Computed values

Formula; Space group; Case; Method; Result; experimental value
GeSi₆C; No. 6; +3% biaxial strain in the (010) plane; GGA-PBEsol; "lattice parameter along the a axis 6.570 Å; unit cell dimension b 3.586 Å; c lattice constant 6.593 Å; mass density 2.867 g/cc; average nearest-neighbor distance ⟨dNN⟩ 2.178 Å; shortest bond length from C to its first coordination sphere 2.027 Å"; -
HfZr₂O₆; No. 164; -; r²SCAN; "lattice parameter along the a axis 3.587 Å; c lattice constant 8.786 Å; mass density 7.752 g/cc; average nearest-neighbor distance ⟨dNN⟩ 2.187 Å"; -
HfZr3O8; P-42m; -; GGA-PBEsol; "lattice parameter along the a axis 5.061 Å; c lattice constant 5.164 Å; mass density 7.284 g/cc; average nearest-neighbor distance ⟨dNN⟩ 2.066 Å; shortest bond length from Zr to its first coordination sphere 2.075 Å"; -
Fe₄Ti₄Ge₅Sn₂; No. 42; -; GGA-PBE; "lattice parameter along the a axis 5.099 Å; unit cell dimension b 19.11 Å; c lattice constant 19.09 Å"; -
SiGe; P21/m; +2.4% biaxial strain in the (001) plane; GGA-PBE; "lattice parameter along the a axis 5.733 Å; unit cell dimension b 4.069 Å; c lattice constant 7.871 Å; mass density 3.644 g/cc; average nearest-neighbor distance ⟨dNN⟩ 2.416 Å; shortest bond length from Si to its first coordination sphere 2.384 Å"; -
Sr₂MnCoO₆; No. 123; -; GGA-PBEsol; "lattice parameter along the a axis 5.388 Å; c lattice constant 3.724 Å; mass density 5.915 g/cc; average nearest-neighbor distance ⟨dNN⟩ 2.033 Å; shortest bond length from Co to its first coordination sphere 1.862 Å; longest Co–neighbour distance in the first coordination sphere 1.921 Å"; -
LaAlH₆; No. 166; +1% biaxial strain in the (0001) plane; GGA-PBEsol; "lattice parameter along the a axis 6.499 Å; c lattice constant 6.239 Å; mass density 3.753 g/cc; average nearest-neighbor distance ⟨dNN⟩ 1.824 Å; shortest bond length from La to its first coordination sphere 2.411 Å; longest La–neighbour distance in the first coordination sphere 2.416 Å"; unstrained LaAlH6 (R-3m): a = 6.527, c = 6.321 Å (powder, diffraction refinement)
brookite TiO₂; No. 61; -; GGA-PBEsol; "lattice parameter along the a axis 5.118 Å; unit cell dimension b 9.169 Å; c lattice constant 5.440 Å; mass density 4.156 g/cc; average nearest-neighbor distance ⟨dNN⟩ 1.875 Å"; a = 9.19 Å (oP24, on the paper's own axes), density = 4170 kg/m³ (brookite)
GaAlP₂; No. 160; +3.6% biaxial strain in the (0001) plane; GGA-PBEsol; "lattice parameter along the a axis 3.996 Å; c lattice constant 18.57 Å; mass density 3.078 g/cc; average nearest-neighbor distance ⟨dNN⟩ 2.368 Å; shortest bond length from Ga to its first coordination sphere 2.367 Å; longest Ga–neighbour distance in the first coordination sphere 2.421 Å"; -
Zn10SSe8Te; Cm; -; GGA-PBEsol; "lattice parameter along the a axis 28.46 Å; unit cell dimension b 4.006 Å; c lattice constant 8.008 Å; mass density 5.309 g/cc; average nearest-neighbor distance ⟨dNN⟩ 2.424 Å; lattice parameter β (conventional cell) 98.09 deg"; -
WMoO₆; No. 99; -1% biaxial strain in the (001) plane; GGA-PBE; "lattice parameter along the a axis 5.278 Å; c lattice constant 4.127 Å; mass density 5.428 g/cc; average nearest-neighbor distance ⟨dNN⟩ 1.812 Å; shortest bond length from O to its first coordination sphere 1.710 Å; longest O–neighbour distance in the first coordination sphere 1.901 Å"; -
TeSe₂; No. 96; -1% biaxial strain in the (110) plane; GGA-PBE; "lattice parameter along the a axis 6.469 Å; c lattice constant 9.083 Å; mass density 4.990 g/cc; average nearest-neighbor distance ⟨dNN⟩ 2.619 Å; shortest bond length from Te to its first coordination sphere 2.618 Å; longest Te–neighbour distance in the first coordination sphere 2.812 Å"; -
Pd₂Ni₂SiGe₃; No. 6; +2% biaxial strain in the (001) plane; GGA-PBEsol; "lattice parameter along the a axis 5.611 Å; unit cell dimension b 3.545 Å; c lattice constant 5.796 Å; mass density 8.301 g/cc; average nearest-neighbor distance ⟨dNN⟩ 2.372 Å; shortest bond length from Pd to its first coordination sphere 2.446 Å"; -
AlTaO₄; No. 12; +1.5% biaxial strain in the (001) plane; GGA-PBE; "lattice parameter along the a axis 12.45 Å; unit cell dimension b 3.869 Å; c lattice constant 6.467 Å; mass density 6.093 g/cc; average nearest-neighbor distance ⟨dNN⟩ 1.891 Å; shortest bond length from O to its first coordination sphere 1.823 Å"; "AlTaO4 (C2/m): a = 12.135, b = 3.776, c = 6.449 Å (database entry for the structure in Z. Anorg. Allg. Chem. 596, on the paper's own axes); unstrained AlTaO4 (alumotantite, Pbcn): density = 7.47 g/cm³"
Cs₂K₂Co₂O₅; No. 14; -; PBE+U; "lattice parameter along the a axis 7.822 Å; unit cell dimension b 5.867 Å; c lattice constant 10.22 Å; lattice parameter β (conventional cell) 95.90 deg"; -
In2Ga2Se3Te; P3m1; -; PBE+D3(BJ); "lattice parameter along the a axis 3.969 Å; c lattice constant 16.49 Å; mass density 5.415 g/cc; average nearest-neighbor distance ⟨dNN⟩ 2.605 Å; shortest bond length from Se to its first coordination sphere 2.539 Å; longest Se–neighbour distance in the first coordination sphere 2.649 Å"; -
HfPtS₄; No. 10; -; PBE+D3(BJ); "lattice parameter along the a axis 5.634 Å; unit cell dimension b 3.590 Å; c lattice constant 5.862 Å; mass density 7.035 g/cc; average nearest-neighbor distance ⟨dNN⟩ 2.441 Å; lattice parameter β (conventional cell) 92.29 deg"; -
Li3FeB3O7; P-1; -; PBE+U; "lattice parameter along the a axis 3.323 Å; unit cell dimension b 8.783 Å; c lattice constant 9.698 Å"; -
WMo₃S₈; No. 44; -1% uniaxial strain along [001]; r2SCAN+D3(BJ); "lattice parameter along the a axis 3.177 Å; unit cell dimension b 24.71 Å; c lattice constant 5.436 Å; mass density 5.667 g/cc; average nearest-neighbor distance ⟨dNN⟩ 2.393 Å; shortest bond length from Mo to its first coordination sphere 2.392 Å"; -
Ga₂Al₂GeO₈; No. 8; -0.8% biaxial strain in the (001) plane; GGA-PBE; "lattice parameter along the a axis 12.06 Å; unit cell dimension b 2.971 Å; c lattice constant 9.409 Å; mass density 4.717 g/cc; average nearest-neighbor distance ⟨dNN⟩ 1.841 Å; shortest bond length from Al to its first coordination sphere 1.764 Å"; -
Sb₂S₃; -; two-dimensional structure; GGA-PBEsol; "lattice parameter along the a axis 3.800 Å; unit cell dimension b 10.71 Å; average nearest-neighbor distance ⟨dNN⟩ 2.505 Å; geometric thickness (center to center of the outermost atoms) 4.975 Å; shortest bond length from Sb to its first coordination sphere 2.431 Å; longest Sb–neighbour distance in the first coordination sphere 2.890 Å"; -
WRuIr₂; No. 25; +1% uniaxial strain along [001]; GGA-PBEsol; "lattice parameter along the a axis 2.729 Å; unit cell dimension b 4.339 Å; c lattice constant 4.811 Å; mass density 19.51 g/cc; average nearest-neighbor distance ⟨dNN⟩ 2.683 Å; shortest bond length from Ir to its first coordination sphere 2.670 Å"; -
orthorhombic perovskite SrZrO₃; No. 62; -; GGA-PBEsol; "lattice parameter along the a axis 5.816 Å; unit cell dimension b 8.163 Å; c lattice constant 5.758 Å; mass density 5.512 g/cc; average nearest-neighbor distance ⟨dNN⟩ 2.173 Å; shortest bond length from O to its first coordination sphere 2.093 Å"; a = 5.804, b = 8.213, c = 5.808 Å (powder X-ray diffraction, on the paper's own axes), density = 5.48 g/cm³
4H-SiC; No. 186; at 12 GPa, started as P63mc (form 1); GGA-PBEsol; "lattice parameter along the a axis 3.028 Å; c lattice constant 9.909 Å; mass density 3.385 g/cc; average nearest-neighbor distance ⟨dNN⟩ 1.854 Å; smallest separation between any silicon atom and another atom 1.853 Å"; SiC (4H, P63mc) at ambient pressure: a = 3.074, c = 10.061 Å, density = 3.211 g/cm³
W₄Se₅Te₃; No. 156; +1.5% biaxial strain in the (0001) plane; PBE+D3(BJ); "lattice parameter along the a axis 3.411 Å; c lattice constant 26.12 Å; mass density 9.547 g/cc; average nearest-neighbor distance ⟨dNN⟩ 2.596 Å; shortest bond length from Se to its first coordination sphere 2.552 Å; longest Se–neighbour distance in the first coordination sphere 2.562 Å"; -
Heusler Ni2MnSn; Fm-3m; -; GGA-PBE; "lattice parameter along the a axis 6.058 Å; mass density 8.693 g/cc; average nearest-neighbor distance ⟨dNN⟩ 2.623 Å"; a = 6.05 Å (L2_1 Heusler, 300 K, powder XRD)
Ta₂W₂MoN₅; No. 156; +0.8% biaxial strain in the (0001) plane; GGA-PBEsol; "lattice parameter along the a axis 2.908 Å; c lattice constant 14.21 Å; mass density 14.29 g/cc; average nearest-neighbor distance ⟨dNN⟩ 2.186 Å; shortest bond length from W to its first coordination sphere 2.159 Å; longest W–neighbour distance in the first coordination sphere 2.205 Å"; -
ThMn12-type LuTiFe₁₁; No. 44; -; GGA-PBE; "lattice parameter along the a axis 4.713 Å; unit cell dimension b 8.341 Å; c lattice constant 8.468 Å"; -
AlSb; -; -; GGA-PBE; "lattice parameter along the a axis 6.224 Å; mass density 4.098 g/cc; average nearest-neighbor distance ⟨dNN⟩ 2.695 Å; shortest bond length from Al to its first coordination sphere 2.695 Å; longest Al–neighbour distance in the first coordination sphere 2.695 Å"; a = 6.136 Å (sphalerite, 298 K), density = 4.26 g/cm³ (cubic, 298 K)
clinoenstatite-type MgGeO₃; -; +4.5% uniaxial strain along [001]; GGA-PBE; "lattice parameter along the a axis 9.688 Å; unit cell dimension b 8.940 Å; c lattice constant 5.462 Å; mass density 4.159 g/cc; average nearest-neighbor distance ⟨dNN⟩ 1.829 Å; longest O–neighbour distance in the first coordination sphere 1.854 Å"; "MgGeO3 (C2/c): a = 9.604, b = 8.937, c = 5.16 Å (298 K, X-ray powder diffraction, on the paper's own axes); unstrained MgGeO3 (ilmenite, R-3): density = 4.97 g/cm³"
TaNbMoP3; P3m1; -; GGA-PBEsol; "lattice parameter along the a axis 3.261 Å; c lattice constant 9.801 Å; mass density 8.512 g/cc; average nearest-neighbor distance ⟨dNN⟩ 2.482 Å"; -
Si2C3; R3m; at 6 GPa; GGA-PBEsol; "lattice parameter along the a axis 2.779 Å; c lattice constant 40.70 Å; mass density 3.376 g/cc; average nearest-neighbor distance ⟨dNN⟩ 1.724 Å; shortest bond length from Si to its first coordination sphere 1.759 Å; longest Si–neighbour distance in the first coordination sphere 1.940 Å"; -